Calculated properties

[OFR2] niobium gallium carbide (Nb2GaC) (space group R3m): volume = 14.2 Å³/atom
[HISS] In3Al3NP5 (space group P3m1), pressure: 1.5 GPa: calculated band gap = 0.68 eV
[r2SCAN+D3(BJ)] W4S5Se3 (space group P3m1): calculated smallest direct gap = 0.728 eV
[DFT (LDA)] iron monoxide (FeO) (space group Cmc2_1), using the MnO cell parameters: calculated band gap = 0.00 eV
[r2SCAN+D3(BJ)] Ba2Bi2O2S3 (space group C2/m), -2.25% biaxial strain parallel to (100), zero out-of-plane strain: mean electronic relative permittivity = 6.988, long-wavelength refractive index (mean over directions) = 2.643
[PBEsol+D3(BJ)] Ga2PSb (space group Pmc21): volume = 23.6 Å³/atom
[DFT-r2SCAN] intermetallic AgAl5 (space group P2/m): lattice constant a = 4.845 Å, lattice constant b = 2.852 Å, lattice constant c = 7.026 Å, density = 4.152 g/cm³, mean distance to the nearest neighbour = 2.802 Å, β of the conventional cell = 90.31 °
[HISS+SOC] intermetallic MgCdCu (space group P4/nmm): calculated band gap = 0.00 eV
[DFT-PBEsol] In2BNP2 (space group Cm): elastic Debye temperature = 408.8 K
[DFT-PBEsol] AgCuO2 (silver copper oxide) (space group Pmmm): bulk modulus = 132 GPa [experimental value: AgCuO2 (C2/m): bulk modulus 118.2 GPa (high-pressure X-ray powder diffraction to 36 GPa)]
[DFT-PBEsol] CoNiGeSi3 (space group R3m), -0.8% uniaxial strain along [0001] (remark: without LO-TO splitting): highest zone-center phonon = 382 cm-1
[DFT-HSE06] In3BNSb3 (space group R3m): formation energy = 0.37 eV/atom
[DFT-PBEsol] Cs2CaI3Cl (space group Immm): shear modulus (Hill average) = 5.79 GPa, Young's modulus (Hill average) = 15.32 GPa, highest zone-centre vibration of the computed cell = 263.4 cm⁻¹, energy of mixing from Cs2CaI4 and Cs2CaCl4 in the I4/mmm structure = -14.47 meV/atom, Poisson's ratio (Hill average) = 0.324, longitudinal speed of sound in a polycrystal = 2.400 km/s
[WC] intermetallic NbAu2 (space group I4/mmm): elastic constant C13 = 174.9 GPa, elastic constant C33 = 249.9 GPa, elastic constant C44 = 99.39 GPa, Poisson's ratio (Hill average) = 0.361, longitudinal speed of sound in a polycrystal = 4.197 km/s, transverse speed of sound in a polycrystal = 1.957 km/s
[SevenNet-l3i5 (machine-learned potential)] ZnHfN2 (zinc hafnium nitride) (space group R-3m) (remark: without LO-TO splitting): highest zone-center phonon = 624 cm-1
[optB88-vdW] HfPt2Au (space group P4/mmm), on the lattice of HfPt2Ni: density of states within about 0.2 eV of the Fermi level = 1.069 states/eV per atom, mean Fermi velocity = 2.134 10⁵ m/s
[r2SCAN+D3(BJ)] BaSrLa2I10 (barium strontium lanthanum iodide) (space group C2): calculated band gap = 2.61 eV
[SevenNet-0 (machine-learned potential)] Hg2SnPbAs4 (mercury tin lead arsenide) (space group I-42m), using the Hg2SnGeAs4 cell parameters (remark: without LO-TO splitting): highest zone-center phonon = 224 cm-1
[DFT-PBEsol] Ga2SSe2 (space group Imm2): elastic Debye temperature = 246.5 K
[DFT-r2SCAN] InAl5As3Sb3 (space group P3m1) (remark: without LO-TO splitting): highest zone-center phonon = 372 cm-1
[OFR2] Cd3Zn3S4Te2 (space group P3m1): calculated band gap = 0.63 eV
[DFT-HSE06] MgLaNi2Sb2 (space group P-3m1), on the lattice of MgLaNi2As2: density of states within about 0.2 eV of the Fermi level = 0.355 states/eV per atom
[DFT-PBEsol] Ca2GeTe3 (space group P-3m1): bulk modulus = 45 GPa
[DFT-HSE06] NiZrO3 (space group R-3): magnetic moment = 0.40 μB/atom
[SevenNet-l3i5 (machine-learned potential)] intermetallic LaNi2Ga5 (space group Immm): elastic Debye temperature = 235.0 K
[DFT-PBEsol] intermetallic TiV4W (space group F-43m): bulk modulus = 207 GPa
[DFT-HSE06] intermetallic Sr2Au2InAg (space group P1): calculated band gap = 0.00 eV
[DD-RSH-CAM] InAl4P3As2 (space group Imm2): calculated smallest direct gap = 2.393 eV
[SevenNet-0 (machine-learned potential)] intermetallic VCu2Pd (space group I4/mmm): transverse speed of sound in a polycrystal = 1.993 km/s, elastic Debye temperature = 285.1 K
[DFT-r2SCAN] α-PbO2-type tin(IV) oxide, +0.8% (001) biaxial strain: static dielectric constant = 11.8 [experimental value: unstrained SnO2 (P42/mnm): static permittivity 12.5]
[PET-OMat-S (machine-learned potential)] RbCsHgTe (space group F-43m): longitudinal speed of sound in a polycrystal = 1.984 km/s, transverse speed of sound in a polycrystal = 1.156 km/s, elastic Debye temperature = 107.5 K
[DFT-HSE06] Zr2NiAl8 (space group P4/mmm): calculated band gap = 0.00 eV